[HSE] InGaAsP (space group Pmm2, No. 25): theoretical smallest direct gap = 1.157 eV
[mBJ] AuGaGeSe4 (space group I-4, No. 82): electron effective mass = 0.17 electron masses
[HSE06@PBE] NaAlAsI (space group Fmmm), +1% biaxial strain in the (010) plane, other dimensions held: theoretical band gap = 1.76 eV
[r²SCAN] InCuO (space group Cmme, No. 67) (remark: doubtful: the average over energy may be far from the value at the Fermi level itself, and can even change the other way): density of states within about 0.4 eV of the Fermi level = 0.147 states/eV per atom
[GGA-PBEsol] PtPdNi2Si4 (space group Pm, No. 6): density of states within about 0.2 eV of the Fermi level = 0.334 states/eV per atom
[GGA-PBE] K2PdC2 (space group P-3m1, No. 164), -0.75% biaxial strain in the (10-10) plane (remark: doubtful): hole mass (harmonic mean over directions) = 0.728 m_e
[TPSS] CdInAlS4, two-dimensional (2D) nanosheet (remark: doubtful): electron affinity = 4.17 eV
[GGA-PBE] L10 NiFe (space group P4/mmm, No. 123), +0.5% biaxial strain in the (001) plane: theoretical band gap = 0.00 eV
[HSE06@PBE] t-ZrO2, -2.4% biaxial strain in the (001) plane: theoretical band gap = 6.22 eV; vs observed: unstrained ZrO2 (tetragonal, P42/nmc): band gap = 5.8 eV
[GGA-PBEsol] PdCoSi4 (space group P4/mmm, No. 123), +0.75% biaxial strain in the (001) plane: lowest optical phonon at the zone centre (negative if imaginary) = 145.2 cm⁻¹
[r²SCAN] anti-CdI2-type Ag2F: volume = 14.8 Å³ per atom; vs observed: volume = 14.56 Å³/atom (diffraction)
[GGA-PBEsol] In6Se7 (space group P21/m), at 6 GPa: volume = 22.7 Å³ per atom; vs observed: In6Se7 (P21) at ambient pressure: volume = 25.55 Å³/atom (diffraction)
[revPBE] Fe3PtNi2 (space group C2/m, No. 12): magnetic moment = 1.66 μB per atom
[GGA-PBE] Pd3HgCd3Sn (space group Pm, No. 6): shortest distance from Pd to its first shell of neighbours = 2.774 Å
[PET-OMAD-S (machine-learned potential)] AlBN2 (space group Amm2, No. 38) (remark: doubtful: it includes the strain energy of another functional's geometry): formation energy = -0.83 eV per atom
[PET-MAD-S 1.6 (machine-learned potential)] GeSb2Se4 (space group I-4m2, No. 119), at 1 GPa: volume = 25.8 Å³ per atom
[SevenNet-0+D3(BJ) (machine-learned potential)] BaZrO2I2 (space group P4mm, No. 99): formation energy = -2.50 eV per atom
[PBE+U] Ca2InCrO5 (space group Ima2): magnetic moment = 0.00 μB per atom
[r²SCAN] WMoS3Te (space group P2_1/m, No. 11) (remark: doubtful): electron effective mass = 0.58 electron masses
[HSE] KRbAl2Ge2O8 (space group P3, No. 143), +3% biaxial strain in the (0001) plane, other dimensions held: theoretical smallest direct gap = 5.212 eV
[PET-MAD-S 1.6 (machine-learned potential)] NbWAl2N4 (space group P3m1, No. 156): lowest optical phonon at the zone centre (negative if imaginary) = 49.96 cm⁻¹
[EAM (force field)] PdFe (space group P4/mmm, No. 123), on the lattice of NiFe: lowest optical phonon at the zone centre (negative if imaginary) = 219.3 cm⁻¹
[r²SCAN] Pt7PdGeSi7 (space group Pm, No. 6), +1.5% uniaxial strain along [001]: density of states within about 0.4 eV of the Fermi level = 0.265 states/eV per atom, energy relative to the unstrained cell = 1.863 meV/atom, uniaxial stress, positive in tension = 2.696 GPa
[GGA-PBEsol] gamma-Ni: volume = 10.4 Å³ per atom; vs observed: volume = 10.94 Å³/atom (diffraction)
[r²SCAN] Pb4SSeTe2 (space group Pmm2, No. 25), +1.6% biaxial strain in the (010) plane: electron effective mass = 0.16 electron masses
[LDA+SOC] B2 TaRu (space group Pm-3m): volume = 15.2 Å³ per atom; vs observed: volume = 16.19 Å³/atom (diffraction)
[r²SCAN] Ruddlesden–Popper Na2La2Ti3O10, at 8 GPa: electron effective mass = 0.60 electron masses
[r²SCAN] NaLaSn2O6 (space group Fm-3m, No. 225), at 2.5 GPa: volume = 12.9 Å³ per atom
[r2SCAN+rVV10] Na3LiCl3I (space group R3m), +1% biaxial strain in the (0001) plane: theoretical band gap = 3.55 eV
[PET-OMat-S+D3(BJ) (machine-learned potential)] InGaP2 (space group P3m1), +0.8% uniaxial strain along [0001]: volume = 23.0 Å³ per atom
[PBE+D3] t-Se: theoretical band gap = 0.54 eV; vs observed: band gap = 1.8 eV (hexagonal selenium, quoted experimental value)
[GGA-PBE] GeSiO4 (space group C2, No. 5), at 12 GPa (remark: doubtful): hole mass (harmonic mean over directions) = 3.073 m_e